Task: estimate the PBE result for MoW<sub>3</sub> in #10 (biaxial ε<sub>∥</sub> = -0.8%, (100) plane).
Answer: cell parameter a 2.778 Å, lattice parameter b 4.447 Å, unit-cell parameter c 5.222 Å, crystallographic density D<sub>x</sub> 16.92 g/cm3, mean nearest-neighbour distance 2.727 Å and d<sub>min</sub>(W–first shell) 2.727 Å

Task: estimate the PBE+D3(BJ) result for N<sub>2</sub>SiZn in #187.
Answer: density of electronic states g(E) within roughly 0.2 eV on either side of the Fermi level 0.385 states/eV per atom

Q: What does HSE06@PBE give for BaClI in #216?
A: The computed direct gap E<sub>g</sub>,dir is 5.618 eV.

Task: estimate the r2SCAN result for cubic AsGa ([111] axis strained uniaxially by +2%).
Answer: volume per atom 23.2 Å^3/atom
In the lab, unstrained AsGa (F-43m) shows a volume of 22.59 Å³/atom (diffraction).

Task: estimate the HSE06 result for In<sub>4</sub>NP<sub>3</sub> in #160 ([1-100] axis strained uniaxially by -1%) (remark: doubtful: the step to a band edge, which was taken from another method's bands, may not hold here).
Answer: computed VBM–CBM gap 0.00 eV

Task: estimate the PBE+D3 result for cubic perovskite CdCsF3 in Pm-3m, #221 (+2.4% strain applied along the [001] axis).
Answer: computed direct gap E<sub>g</sub>,dir 4.058 eV

Q: What does PW91 give for cubic Ag2O in Pn-3m (-0.75% uniaxial strain along [110]) (remark: doubtful: so small a gap may close between the k-points)?
A: The computed VBM–CBM gap is 0.05 eV.
When unstrained Ag2O (Pn-3m) is measured, the band gap is 1.35 eV (approximate).

Q: What does PBE give for Co<sub>3</sub>PdSi<sub>4</sub> in #146 (biaxial ε<sub>∥</sub> = +2%, (10-10) plane)?
A: The volume per atom is 12.0 Å^3/atom.

Task: estimate the optB88-vdW result for In2NP in P-6m2.
Answer: Fermi-surface average of v<sub>F</sub> 2.229 10⁵ m/s

Q: What does revPBE give for zinc-blende GaSb in #216 (remark: without LO-TO splitting)?
A: The top zone-centre optical mode is 207 cm⁻¹.
When it is measured, the highest zone-centre phonon is 226 cm⁻¹ (by Raman scattering, on a bulk sample).

Q: What does HSE06@PBE give for AlGaInN<sub>3</sub> in #8 (biaxial ε<sub>∥</sub> = +1.5%, (001) plane)?
A: The computed VBM–CBM gap is 2.28 eV.

Task: estimate the PET-OMat-S (machine-learned potential) result for Ag<sub>2</sub>S<sub>6</sub>TeV<sub>3</sub> in #189 (uniaxial ε_[1-100] = +2.4%, ε<sub>⊥</sub> = 0).
Answer: strain energy 4.088 meV atom⁻¹ and uniaxial stress (tension positive) 3.006 GPa

Q: What does BLYP give for Ni2Ge in P63/mmc?
A: The volume per atom is 12.7 Å^3/atom.

Q: What does PBEsol give for BaCaRu<sub>2</sub>O<sub>6</sub> in P4/mmm?
A: The volume per atom is 12.1 Å^3/atom.

Task: estimate the PBEsol result for C<sub>6</sub>HfNbTa<sub>3</sub>Zr in #8 ([001] axis strained uniaxially by +0.75%).
Answer: computed VBM–CBM gap 0.00 eV

Q: What does PBEsol give for AlCu<sub>3</sub>In<sub>2</sub>O<sub>6</sub> in #164 (biaxial ε<sub>∥</sub> = +0.5%, (10-10) plane)?
A: The m<sub>e</sub>* is 0.54 m_0.

Q: What does PBEsol give for N<sub>2</sub>TiV in #166?
A: The volume per atom is 8.9 Å^3/atom.

Task: estimate the PBE result for BiGeS<sub>4</sub>Sb in #119.
Answer: lowest optical phonon frequency at Γ (imaginary shown as negative) -189.2 cm⁻¹

Q: What does LDA give for Ag2AlGaS4 in I-4?
A: The volume per atom is 20.3 Å^3/atom.

Q: What does PET-OMat-S (machine-learned potential) give for AlIn<sub>4</sub>P<sub>5</sub> in #44?
A: The bulk elastic modulus is 63 GPa.

Q: What does r2SCAN give for MgCoTe2 in P-4m2 (remark: not the ground state; doubtful)?
A: The net magnetization is 0.70 Bohr magnetons per atom.

Q: What does HSE06@PBE give for kieserite-type H<sub>2</sub>MgO<sub>5</sub>Se ([010] axis strained uniaxially by +3%)?
A: The computed direct gap E<sub>g</sub>,dir is 5.393 eV.

Task: estimate the SevenNet-l3i5+D3(BJ) (machine-learned potential) result for O<sub>3</sub>SrZr in #62.
Answer: volume per atom 14.1 Å^3/atom
When it is measured, the volume is 13.79 Å³/atom (diffraction).

Task: estimate the PBEsol result for NSc in #225 (with the lattice vectors of InN).
Answer: bulk elastic modulus 126 GPa
When NSc (Fm-3m) is measured, the bulk modulus is 221 GPa (powder, synchrotron XRD in a diamond anvil cell to 53.9 GPa).

Task: estimate the PBE result for CuNi in #166 (with the lattice vectors of PtCu).
Answer: net magnetization 0.21 Bohr magnetons per atom

Task: estimate the PBE result for CdMg<sub>2</sub>O<sub>4</sub>Zn in #99.
Answer: cell parameter a 3.129 Å, unit-cell parameter c 9.013 Å, crystallographic density D<sub>x</sub> 5.463 g/cm3 and mean nearest-neighbour distance 2.106 Å

Task: estimate the PBEsol result for CoFe<sub>5</sub>Ni<sub>4</sub> in #10 (biaxial ε<sub>∥</sub> = +1%, (001) plane).
Answer: maximum first-shell bond length around nickel 2.512 Å and out-of-plane strain normal to (001) -0.509 %

Task: estimate the PBEsol result for GeP<sub>2</sub>Sn in #122.
Answer: volume per atom 21.6 Å^3/atom

Task: estimate the PBEsol result for NaAs in P212121.
Answer: volume per atom 23.9 Å^3/atom

Task: estimate the LDA result for Bi<sub>2</sub>MgZr in #166 ([0001] axis strained uniaxially by -0.5%).
Answer: density of electronic states g(E) within roughly 0.2 eV on either side of the Fermi level 0.428 states/eV per atom and Fermi-surface average of v<sub>F</sub> 4.855 10⁵ m/s

Q: What does PBEsol give for CrO<sub>5</sub>P in #85?
A: The m<sub>e</sub>* is 2.69 m_0.

Q: What does Stillinger-Weber (force field) give for SSeZn<sub>2</sub> in #115 (biaxial ε<sub>∥</sub> = -1%, (001) plane)?
A: The strain energy is 1.374 meV atom⁻¹ and the mean in-plane stress σ<sub>∥</sub> (positive = tensile) is -1.031 GPa.